First-principles data

Within rev-vdW-DF2, CsCuZrS3 [Cmcm, #63] is found to have a ΔHf of -1.38 eV per atom.
Within PBEsol, alpha-VIr is found to have a ΔHf of -0.53 eV per atom.
Within PBE0, olivine LiMnPO4 is found to have a ΔHf of -2.40 eV per atom.
WAl4 [Cm, #8] was studied in BEEF-vdW, with its ensemble's spread, where its ΔHf equals -0.14 eV per atom.
In2BP3O12 [P63/m] was studied in revPBE+D3, where its ΔHf equals -2.01 eV per atom.
Zn2In2S5 [R3m, #160] was studied in PBE, where its ΔHf equals -0.60 eV per atom.
Ni3Si [Pm-3m] was studied in HSEsol, where its ΔHf equals -0.48 eV per atom. In experiments on Ni3Si (Pm-3m), the formation enthalpy is -149 kJ/mol (298 K).
D024 HfPd3 [P63/mmc] was studied in r²SCAN+rVV10, where its ΔHf equals -0.89 eV per atom. As measured, it has a formation enthalpy of -354 kJ/mol, or -0.917 eV per atom.
Within optB88-vdW, RhSi [P21/c, #14] is found to have a ΔHf of -0.68 eV per atom. In the lab, RhSi (P213) shows a formation enthalpy of -122.17 kJ/mol.
Within r²SCAN+rVV10, Ni3Ti-type TiPd3 is found to have a ΔHf of -0.67 eV per atom. Experiment gives it a formation enthalpy of -260 kJ/mol.
Within HSE06+D3, orthorhombic BiNbO4 is found to have a ΔHf of -2.14 eV per atom.
Pb3BiV3O12 [Cc] was studied in B3LYP, where its ΔHf equals -2.15 eV per atom.
Within optB86b-vdW, L12 ScAl3 is found to have a ΔHf of -0.48 eV per atom. In the lab, it shows a formation enthalpy of -174 kJ/mol, or -0.451 eV/atom (L12 ordered cubic, 300 K).
Within AM05, CaI2 [P-3m1] (remark: it relaxed far from the starting structure) is found to have a ΔHf of -1.61 eV per atom. Measurements on it find a formation enthalpy of -535 kJ/mol (298 K).
Within PBEsol, monoclinic SmPO4 is found to have a ΔHf of -3.08 eV per atom. In experiments on it, the formation enthalpy is -1966 kJ/mol (monazite, powder, 298.15 K, high temperature drop solution calorimetry).
Ba3Sr2Ti5O15 [C2/m, #12] was studied in vdW-DF-cx, where its ΔHf equals -3.32 eV per atom.
FeB-type YPt [Pnma, #62] was studied in PBEsol, where its ΔHf equals -1.23 eV per atom. Experiment gives it a formation enthalpy of -208 kJ/mol (powder, direct synthesis calorimetry at 1473 K).
Within BLYP, KIO4 [I41/a] is found to have a ΔHf of -0.62 eV per atom. In experiments on KIO4 (I41/a), the formation enthalpy is -110.1 kcal/mol (single crystal, 298 K).
CrF2 [P21/c, #14] was studied in PBE+D3 (remark: D3 may have made this false), where its ΔHf equals -2.21 eV per atom. In the lab, CrF2 (P21/c) shows a formation enthalpy of -778.2 kJ/mol, or -2.689 eV/atom (298.15 K).
diopside (CaMgSi2O6) [C2/c] was studied in r2SCAN, where its ΔHf equals -3.19 eV per atom. Experimentally, it has a formation enthalpy of -3206.2 kJ/mol (diopside, 298 K).
orthorhombic BaZn2As2 was studied in PBE, where its ΔHf equals -0.69 eV per atom.
Within vdW-DF2, honeycomb Na2IrO3 is found to have a ΔHf of -1.53 eV per atom.
antifluorite Na2Se was studied in r2SCAN, where its ΔHf equals -1.26 eV per atom. In experiments on it, the formation enthalpy is -342 kJ/mol (298 K, thermochemical tables).
xenotime TmPO4 was studied in r²SCAN+D3, where its ΔHf equals -3.38 eV per atom. As measured, TmPO4 (I41/amd) has a formation enthalpy of -1965 kJ/mol (powder, 298.15 K, oxide-melt solution calorimetry).
Li3NiCoMnO6 [C2] was studied in r²SCANh, where its ΔHf equals -1.95 eV per atom.
Within revTPSS, NiB [Cmcm] is found to have a ΔHf of -0.30 eV per atom. Experiment gives it a formation enthalpy of -46.4 kJ/mol, or -0.24 eV/atom (orthorhombic, 298 K).
B6O [R-3m, #166] was studied in LAK, where its ΔHf equals -0.75 eV per atom.
Within RPA, NbNi3 [Pmmn] (on the r2SCAN structure) is found to have a ΔHf of -0.27 eV per atom. Experimentally, it has a formation enthalpy of -127.2 kJ/mol (powder, calorimetry).
Within PBE+D3, Ag2VI3O11 [Pbca, #61] is found to have a ΔHf of -0.69 eV per atom.
C54 TiSi2 [Fddd] was studied in r2SCAN, where its ΔHf equals -0.52 eV per atom. In the lab, TiSi2 (Fddd) shows a formation enthalpy of -170.9 kJ/mol (powder, high-temperature calorimetry).
Within PBE, BiTeCl [P63mc, #186] is found to have a ΔHf of -0.62 eV per atom. In experiments on it, the formation enthalpy is -165.2 kJ/mol, or -0.5709 eV/atom (298 K, from decomposition vapour pressure data).
Within revPBE+D3, NaYTe4O10 [P42/nbc, #133] is found to have a ΔHf of -1.51 eV per atom.